Formula; Space group; System; observed; Theory; Remark; Result
Ag2S2Sr; No. 70; -; -; DFT (LDA); -; "computed largest eigenvalue gap in the neighborhood of the Fermi level 1.980 eV; computed highest occupied to lowest unoccupied eigenvalue gap 1.980 eV"
2H-BaNiO3; -; zinc substituting for nickel, 1 of 6 replaced; -; DFT-HSE06; -; "computed largest eigenvalue gap in the neighborhood of the Fermi level 1.804 eV; computed highest occupied to lowest unoccupied eigenvalue gap 1.298 eV; total magnetization of the cell 2 μB; maximum spin magnetic moment on a single atom 0.298 μB"
M-carbon (C); No. 12; neutral monovacancy (site 4 of 4), calculated in a cell of 32 atoms; undoped C (diamond, Fd-3m): band gap = 5.47 eV; SCC-DFTB (tight binding); -; "computed largest eigenvalue gap in the neighborhood of the Fermi level 4.953 eV; computed highest occupied to lowest unoccupied eigenvalue gap 0.097 eV"
As3Ga2In2P; No. 1; tin substituting for indium (site 1 of 4), 1 of 8 replaced; -; DFT-r2SCAN; -; "computed largest eigenvalue gap in the neighborhood of the Fermi level 0.390 eV; computed highest occupied to lowest unoccupied eigenvalue gap 0.000 eV"
La2MoO6; No. 142; germanium substituting for molybdenum, 1 of 4 replaced; La2MoO6 (I41/acd): optical gap = 3.65 eV (at an unstated temperature, by reflection spectroscopy, on a powder); r2SCAN+rVV10; -; "computed largest eigenvalue gap in the neighborhood of the Fermi level 2.638 eV; computed highest occupied to lowest unoccupied eigenvalue gap 0.018 eV"
MgP4; No. 2; -; -; DSH; -; "computed largest eigenvalue gap in the neighborhood of the Fermi level 1.253 eV; computed highest occupied to lowest unoccupied eigenvalue gap 1.253 eV"
NiWO4; P2/c; Li substituting for Ni, 1 in 4; undoped NiWO4 (monoclinic wolframite, P2/c): band gap = 3.0 eV (powder, 300 K, optical absorption); DFT-HSE06; not the ground state; "computed largest eigenvalue gap in the neighborhood of the Fermi level 2.965 eV; computed highest occupied to lowest unoccupied eigenvalue gap 0.000 eV; total magnetization of the cell 5 μB; maximum spin magnetic moment on a single atom 1.712 μB"
Cd2O3Zn; No. 44; gallium substituting for cadmium, 1 of 10 replaced; -; DFT-HSE06; -; "computed largest eigenvalue gap in the neighborhood of the Fermi level 1.181 eV; computed highest occupied to lowest unoccupied eigenvalue gap 0.000 eV"
Cd3Mg2SSe4; No. 44; neutral selenium monovacancy (next to 3 Cd and 1 Mg), calculated in a cell of 30 atoms; -; LC-ωPBE; -; "computed largest eigenvalue gap in the neighborhood of the Fermi level 7.246 eV; computed highest occupied to lowest unoccupied eigenvalue gap 7.246 eV"
Ba3Fe2O5Br2; I213; N substituting for O (4-fold site), 1 in 10; -; DFT-HSE06; not the ground state; "computed largest eigenvalue gap in the neighborhood of the Fermi level 2.603 eV; computed highest occupied to lowest unoccupied eigenvalue gap 2.603 eV; total magnetization of the cell 19 μB; maximum spin magnetic moment on a single atom 4.108 μB"
AlCa2GeP; No. 11; neutral germanium monovacancy, calculated in a cell of 30 atoms; -; DFT-HSE06; doubtful; computed largest eigenvalue gap in the neighborhood of the Fermi level 0.451 eV
CaGa2O4; Fd-3m; neutral H interstitial, 28-atom cell; -; DFT-HSE06; doubtful: the cells may differ in a second way, such as a distortion that only some of them made, so their differences needn't come from the stated change; "computed largest eigenvalue gap in the neighborhood of the Fermi level 3.655 eV; computed highest occupied to lowest unoccupied eigenvalue gap 0.000 eV"
CdI2-type SiS2; P-3m1; Te substituting for S, 1 in 48; -; optB88-vdW; -; "computed largest eigenvalue gap in the neighborhood of the Fermi level 0.992 eV; computed highest occupied to lowest unoccupied eigenvalue gap 0.992 eV"
Al3As2GaP2; No. 38; -; -; DFT-HSE06; -; "computed largest eigenvalue gap in the neighborhood of the Fermi level 1.914 eV; computed highest occupied to lowest unoccupied eigenvalue gap 1.914 eV"
Cs3PSe7Sn; No. 2; neutral selenium monovacancy (site 4 of 7), calculated in a cell of 24 atoms; undoped Cs3PSe7Sn (triclinic, P-1): band gap = 2.09 eV; DFT-HSE06; -; "computed largest eigenvalue gap in the neighborhood of the Fermi level 2.190 eV; computed highest occupied to lowest unoccupied eigenvalue gap 2.190 eV"
Cs2F6Mo; No. 164; -; -; DFT-HSE06; -; "computed largest eigenvalue gap in the neighborhood of the Fermi level 4.013 eV; computed highest occupied to lowest unoccupied eigenvalue gap 2.232 eV; maximum spin magnetic moment on a single atom 1.288 μB"